First-principles data

[DFT-PBEsol] YTh3 (Pm-3m), (111) surface, 11.5 Å film: electronic density of states near the Fermi level (within about 0.2 eV) = 1.363 states/eV per atom
[rVV10] silicon phosphide (SiP) (#12): computed minimum direct band gap = 1.077 eV [experiment: SiP (Cmc21): band gap 1.71 eV]
[DFT-PBE] VW₂Ge₂Si₄ (010) (#69), 15.9 Å thick: specific surface energy = 1.9 J m⁻²
[DFT (LDA)] BiSbSeTe₂ (#12), 2D sheet, 3 ML: ionisation energy = 5.1 eV